With HSE06, we obtain for YAg6F12 (yttrium silver fluoride) in R-3 a calculated E_g (direct) of 0.33 eV.

With r2SCAN, we obtain for K2HI2O6Cl in Pca21 a nearest-neighbour H–O distance of 1.00 angstrom, a nearest-neighbour I–O distance of 1.80 angstrom, a nearest-neighbour K–O distance of 2.74 angstrom and a nearest-neighbour I–Cl distance of 3.04 angstrom.

Calculations on Y2OSeF2 in P63/m with r2SCAN yield a V_zz(O) of 1.36 ×10²¹ V/m², a (V_xx − V_yy)/V_zz at the O site of 0.12, a magnitude of the O quadrupole coupling constant of 0.842 MHz, a highest NQR transition frequency for O of 0.252 MHz, a V_zz(Se) of -5.02 ×10²¹ V/m² and a (V_xx − V_yy)/V_zz at the Se site of 0.57.

With r2SCAN, we obtain for GdIr4B4 (gadolinium iridium boride) in P42/n a second-order elastic constant C11 of 317 GPa, a second-order elastic constant C12 of 209 GPa, a second-order elastic constant C13 of 196 GPa, a second-order elastic constant C33 of 417 GPa, a second-order elastic constant C44 of 84.6 GPa and a second-order elastic constant C66 of 87.1 GPa.

With r2SCAN, we obtain for MgGaSn2 intermetallic in Cmmm a magnitude of the Ga quadrupole coupling constant of 5.51 MHz, a highest NQR transition frequency for Ga of 2.76 MHz, a V_zz(Sn) of -10.8 ×10²¹ V/m² and a (V_xx − V_yy)/V_zz at the Sn site of 0.37.

With r2SCAN+rVV10 shifted to the HSE06 gap, we obtain for C9H13N4NdO9 in P-1 (remark: 4f levels left out) a lowest photon energy with direct absorption coefficient α_dir ≥ 1 μm⁻¹ of 4.10 eV, a calculated absorption edge offset above E_g of 0.11 eV, a lowest photon energy with direct absorption coefficient α_dir ≥ 10 μm⁻¹ of 4.33 eV, a direct-transition absorption coefficient α(589 nm) of 0.00 per μm and an ideal solar cell efficiency for a 0.5 μm thick absorber with direct absorption only of 0.0 %.

Calculations on Rb2AgVBr6 (rubidium silver vanadium bromide) in C2/m with r2SCAN+U+rVV10 yield a hole effective mass at 5 degrees from the crystallographic a direction of 2.4 m_e, a hole effective mass along the b axis of 7.1 m_e and a hole mass 5° off the ab-plane normal of 19 m_e.

With r2SCAN+rVV10, we obtain for BaSrTiSe4 (barium strontium titanium selenide) in P21/m a b-axis electron effective mass of 0.95 m_e, an effective mass m_n* for electrons 2° away from the c axis of 1.3 m_e and a m_n* at 2° to the bc-plane normal of 11 m_e.

With r2SCAN shifted to the HSE06 gap, we obtain for NdTbCu2O2Te2 in P4mm a zero-frequency electronic refractive index of 2.80, a high-frequency dielectric constant ε_∞ of 7.81, a n at 589 nm of 3.07, a birefringence Δn at long wavelengths of 0.049, a birefringence (λ = 589 nm) of 0.084 and a lowest photon energy with direct absorption coefficient α_dir ≥ 1 μm⁻¹ of 2.76 eV.

With r2SCAN+rVV10, we obtain for KAg2NpCl8 (potassium silver neptunium chloride) in P-1 a net spin moment of 0.17 μB per atom.

With r2SCAN, we obtain for Ba3La2Ti2Nb2O15 in P-3m1 a Ti 3d electron count per atom (filled states) of 2.0, an occupied Ti 3d band centre relative to the VBM of -2.99 eV, a Nb 4d electron count per atom (filled states) of 2.6, an occupied Nb 4d band centre relative to the VBM of -3.48 eV, an O 2p electron count per atom (filled states) of 5.0 and an occupied O 2p band centre relative to the VBM of -1.99 eV.

With r2SCAN, we obtain for Li3SrNbN3 (lithium strontium niobium nitride) in R-3 a m*_DOS (electrons) of 9.1 m_e, an electron effective density of states (Nc) at 300 K of 6.9e+20 cm^-3, an energy of the next conduction band above the lowest one of 0.00 eV, a hole effective mass of 7.7 m_e, a m_dh* of 14 m_e and an effective density of states in the valence band at 300 K of 1.3e+21 cm^-3.

Calculations on ScIrGa4Al in P4/mmm with r2SCAN yield a Sc 3d contribution to N(E_F) in states per eV per Sc atom of 0.42, an Ir 5d contribution to N(E_F) in states per eV per Ir atom of 0.33, a Ga 4s contribution to N(E_F) in states per eV per Ga atom of 0.041, a Ga 4p contribution to N(E_F) in states per eV per Ga atom of 0.19 and an Al 3p contribution to N(E_F) in states per eV per Al atom of 0.24.

With r2SCAN, we obtain for MnNiRhSn intermetallic in I-4m2 an absorptive part ε_2 of the interband dielectric function averaged from 800 to 2500 nm of 11.

With r2SCAN+rVV10, we obtain for C10H8IN3NiO in C2/m a volume per atom of 11.8 Å³ per atom. Measurements on it find a volume of 12.31 Å³/atom (100 K, diffraction).

Calculations on AgAu2Sn3 in Pnma with r2SCAN yield a plasma frequency ω_p of 4.71 eV, a r.m.s. Fermi speed of 7.55 ×10⁵ m/s, a ρ_0 × λ of 17.8 ×10⁻¹⁶ Ω m², a minimum unscreened plasma frequency of 4.06 eV, a maximum plasma frequency of 5.74 eV and a product of resistivity and electron mean free path along the most favourable axis of 12.6 ×10⁻¹⁶ Ω m².